First-principles data

alpha-cristobalite GeO2 in P41212, Bi substituting for Ge, 1 in 8 by PET-OMat-S+D3(BJ) (machine-learned potential) -> ΔE_sub 3.29 eV
orthorhombic CdZnSnO4 in Imma, no. 74 by DFT-PBEsol (remark: doubtful: the gap is so narrow that the bands may be inverted) -> harmonic mean of the directional hole effective masses 1.595 mₑ
(100)-oriented Cu3Ti-type Cu3Sn surface, thickness t = 4.3 Å by DFT-PBEsol -> work function φ 4.59 eV
TiSnPtSe6 in Cm, sheet, 2 layers by PBE+D3(BJ) -> calculated band-gap energy 0.48 eV
monoclinic Hf2SSeTe2 in Cm, no. 8, P atom occupying a S lattice site (site 2 of 2), 1 out of 4 by PBE+D3(BJ) -> density of states N(E) averaged over approximately EF ± 0.4 eV 0.226 states/eV per atom
(111)-oriented cubic K2PtBr6 surface in Fm-3m, no. 225, thickness t = 12.2 Å by HSE06@PBE -> calculated minimum direct band gap 2.369 eV
(010)-oriented orthorhombic Si2N2O surface in Cmc21, no. 36, thickness t = 11.0 Å by RPBE (remark: doubtful: it includes the strain energy of another functional's geometry) -> γ_surf 1.85 J/m2
tetragonal CsSnICl2 in P4/mmm, no. 123 by PET-OMAD-S (machine-learned potential) -> bulk elastic modulus 22 GPa
(101)-oriented tetragonal HfWO4 surface in P4/mmm, no. 123, thickness t = 5.7 Å by DFT-PBEsol -> density of states N(E) averaged over approximately EF ± 0.2 eV 0.640 states/eV per atom
Fe2CoNi in Pmmm, (110) surface, 6.2 Å film by PET-OMat-S (machine-learned potential) -> γ_surf 2.13 J/m2
tetragonal Al2CoNi in P4/mmm, no. 123 by DFT-PBE -> density of states N(E) averaged over approximately EF ± 0.4 eV 0.551 states/eV per atom
TiNbB2 in Amm2, (010) surface, 9.9 Å film by DFT-PBE -> work function φ 3.86 eV
AlB3P2As2 in R3m by PET-OMAD-S (machine-learned potential) -> modulus of rigidity (Hill average) 79.10 GPa, aggregate Young's modulus Y (VRH) 193.8 GPa, elastic modulus C11 223.8 GPa, elastic modulus C12 58.78 GPa, elastic modulus C13 52.68 GPa, elastic modulus C33 287.3 GPa
orthorhombic In2PBr in Pmn21, no. 31 by PBE+D3(BJ) -> formation energy from the elements -0.33 eV/atom
orthorhombic ZrO2 in Pnma, no. 62, neutral Zr monovacancy, 24-atom host supercell by DFT-r2SCAN -> net spin magnetization integrated over the cell 4 Bohr magnetons, maximum local spin moment 0.746 Bohr magnetons
trigonal BiYO3 in P3m1, no. 156 by HSE06@PBE -> calculated band-gap energy 3.49 eV [measured: BiYO3 (defective fluorite-type cubic, Fm-3m): smallest direct gap 3.6 eV (film, spectroscopic ellipsometry and optical transmission)]